Q: What does DFT-PBEsol give for ScLaO in #129?
A: The volume per atom is 25 Å3/atom.

Task: estimate the CHGNet 0.3.0 (machine-learned potential) result for strontium mononitride in #12.
Answer: volume per atom 23 Å3/atom

Q: What does MACE-MPA-0 (machine-learned potential) give for PtAuIn3 in P2/m?
A: The volume per atom is 22 Å3/atom.

Task: estimate the DFT-r2SCAN result for URbO3Cl in #11.
Answer: volume per atom 21 Å3/atom
Experimentally, it has a volume of 20.88 Å³/atom (296 K, diffraction).

Task: estimate the HSE06+D3 result for C14H8Fe2N6O4S4 in #2 (at 4 GPa).
Answer: volume per atom 11 Å3/atom
As measured, C14H8Fe2N6O4S4 (P-1) at ambient pressure has a volume of 12.81 Å³/atom (273 K, diffraction).

Task: estimate the DFT-PBEsol result for CdIn7 in Fm-3m.
Answer: volume per atom 25 Å3/atom

Task: estimate the SevenNet-0+D3(BJ) (machine-learned potential) result for C4H6N2S2Sn in #59.
Answer: volume per atom 13 Å3/atom
As measured, it has a volume of 13.92 Å³/atom (174 K, diffraction).

Task: estimate the DFT-PBEsol result for BiInS2 in #12.
Answer: volume per atom 25 Å3/atom

Q: What does PBE+U give for Ni2Rb3F9 in #194?
A: The volume per atom is 17 Å3/atom.

Q: What does DFT-HSE06 give for zircon scandium vanadate (+1.5% (110) biaxial strain)?
A: The volume per atom is 12 Å3/atom.
When unstrained ScVO4 (I41/amd) is measured, the volume is 11.79 Å³/atom (296 K, diffraction).

Task: estimate the DFT-r2SCAN result for In6P3AsSb2 in #156.
Answer: volume per atom 29 Å3/atom

Q: What does PET-OMAD-S (machine-learned potential) give for perovskite cadmium titanate in #62 (ε_[001] = -1.6%, uniaxial)?
A: The volume per atom is 11 Å3/atom.
Measurements on unstrained CdTiO3 (Pna21) find a volume of 11.03 Å³/atom (diffraction).

Task: estimate the MEAM (force field) result for Ni3Co3FeMn in #65.
Answer: volume per atom 11 Å3/atom

Task: estimate the DFT-PBEsol result for magnesium oxide in #160.
Answer: volume per atom 12 Å3/atom
When MgO (Fm-3m) is measured, the volume is 9.34 Å³/atom (diffraction).

Q: What does DFT-r2SCAN give for MgCo2O4 in Fd-3m?
A: The volume per atom is 9 Å3/atom.

Q: What does AM05 give for Mg2SrSb2O8 in #147?
A: The volume per atom is 18 Å3/atom.

Q: What does DFT-PBEsol give for zinc-blende gallium nitride in #216 (ε_[110] = +1.6%, uniaxial)?
A: The volume per atom is 11 Å3/atom.
When unstrained GaN (P63mc) is measured, the volume is 11.52 Å³/atom (diffraction).

Q: What does MACE-MPA-0+D3(BJ) (machine-learned potential) give for ZrSnO3 in #99 (ε_[110] = +1%, uniaxial)?
A: The volume per atom is 15 Å3/atom.

Q: What does r2SCAN+rVV10 give for Ni2PdLu3 in #123 (+1% (100) biaxial strain)?
A: The volume per atom is 18 Å3/atom.

Q: What does r2SCAN+rVV10 give for Zr2SnS3Se3 in P3m1?
A: The volume per atom is 24 Å3/atom.

Task: estimate the DFT-PBEsol result for CuHg5Ag in #107.
Answer: volume per atom 20 Å3/atom

Q: What does DFT-r2SCAN give for YNi4B in P6/mmm?
A: The volume per atom is 12 Å3/atom.

Q: What does PET-OMat-S (machine-learned potential) give for MnV3O8 in #8?
A: The volume per atom is 12 Å3/atom.

Q: What does SevenNet-l3i5+D3(BJ) (machine-learned potential) give for NbOBrI2 in #12 (at 2 GPa)?
A: The volume per atom is 27 Å3/atom.

Q: What does r2SCAN+D3(BJ) give for Bi2CuInO2S2 in #115?
A: The volume per atom is 18 Å3/atom.

Q: What does MACE-MPA-0 (machine-learned potential) give for Ru3ZrN4 in #65 (at 12 GPa)?
A: The volume per atom is 10 Å3/atom.

Task: estimate the DFT-r2SCAN result for ordered BaS0.25Se0.75 in #65.
Answer: volume per atom 36 Å3/atom

Q: What does DFT-PBEsol give for Ti2FeIr2CuGa2 in I-4?
A: The volume per atom is 13 Å3/atom.

Task: estimate the DFT-r2SCAN result for W2CoPt9 in P4/mmm.
Answer: volume per atom 15 Å3/atom

Q: What does DFT-PBEsol give for Ni3S in #12?
A: The volume per atom is 11 Å3/atom.

Task: estimate the DFT-r2SCAN result for Ni3TiSi2 in #187.
Answer: volume per atom 12 Å3/atom

Q: What does DFT-r2SCAN give for InTa7 in #65 (at 6 GPa)?
A: The volume per atom is 18 Å3/atom.